First-principles data

Q: What does DFT-PBEsol give for SrIr2As2 (space group I4/mmm) (on the lattice of SrNi2As2)?
A: The (ρλ)_c is 12.83 10⁻¹⁶ Ω m².

Q: What does DFT-PBEsol give for MgZn5S4Te2 (space group Cm, no. 8)?
A: The Debye temperature ΘD from the average sound velocity is 283.3 K.

Q: What does r²SCAN+D3(BJ) give for Pb2CdI6 (space group P-31m, no. 162)?
A: The computed minimum direct band gap is 2.968 eV.

Q: What does DFT-PBEsol give for SrNiMnZn (space group R3m, no. 160)?
A: The volume is 20.3 Å³/atom.

Task: estimate the HSEsol+SOC result for Y2TaNbO8 (space group P2, no. 3).
Answer: harmonic average of the effective mass of holes over crystal directions 1.667 m₀, shear modulus (VRH average) 80.38 GPa, polycrystalline Young's modulus (Hill) 208.2 GPa, maximum zone-centre vibrational frequency of the computational cell 836.2 cm⁻¹, alloy formation enthalpy from the P2/c parent compounds YTaO4 and YNbO4 0.160 meV atom⁻¹ and ν_VRH 0.295

Q: What does DFT-r2SCAN give for Al3GaSb2Bi2 (space group Fmm2, no. 42) (uniaxial strain ∥ [010]: -2%)?
A: The energy relative to the unstrained structure is 3.084 meV atom⁻¹ and the tension-positive uniaxial stress is -1.627 GPa.

Task: estimate the SCAN0 result for CsNaLiTaS4 (space group I-4, no. 82) (pressure: 4 GPa).
Answer: computed minimum direct band gap 4.606 eV

Q: What does PET-OMat-S (machine-learned potential) give for Ti3TaN2 (space group Imm2, no. 44)?
A: The E_f is -1.22 eV per atom.

Task: estimate the SevenNet-0 (machine-learned potential) result for Sr2BaGa (space group P4mm, no. 99).
Answer: volume 43.5 Å³/atom

Task: estimate the PET-OMat-S (machine-learned potential) result for Sc4Zr2Al2ON (space group I4/mmm, no. 139) (cell parameters taken from Sc4Zr2In2ON).
Answer: frequency of the lowest Γ-point optical mode (negative values denote imaginary frequencies) 85.93 cm⁻¹

In the lab, unstrained Ge (Fd-3m) shows a volume of 22.63 Å³/atom (298 K, diffraction).
Task: estimate the optB88-vdW result for hexagonal-diamond Ge (space group P6_3/mmc, no. 194) (ε_biax = +1.2% in the (11-20) plane).
Answer: volume 24.7 Å³/atom

Q: What does MACE-MPA-0 (machine-learned potential) give for MgCd2Hg2Te5 (space group Imm2, no. 44)?
A: The volume is 36.5 Å³/atom.

Task: estimate the DFT-PBEsol result for V4C3 (space group C2/m, no. 12).
Answer: near-Fermi-level density of states (DOS, window half-width ≈ 0.2 eV) 0.557 states/eV per atom, shear modulus (VRH average) 147.6 GPa, polycrystalline Young's modulus (Hill) 370.4 GPa, ν_VRH 0.255, longitudinal wave speed cL in a polycrystal 8.756 km/s and transverse acoustic velocity vT in polycrystalline form 5.022 km/s

Q: What does DFT-r2SCAN give for Sc3Co6ZnIn2 (space group C2/m, no. 12)?
A: The E_f is -0.09 eV per atom.

Task: estimate the DFT-r2SCAN result for Ti2ZrC (space group P63/mmc).
Answer: near-Fermi-level density of states (DOS, window half-width ≈ 0.2 eV) 0.624 states/eV per atom

Task: estimate the BLYP result for Ta2CrMn2V (space group C2/m).
Answer: magnetization M 0.27 μ_B/atom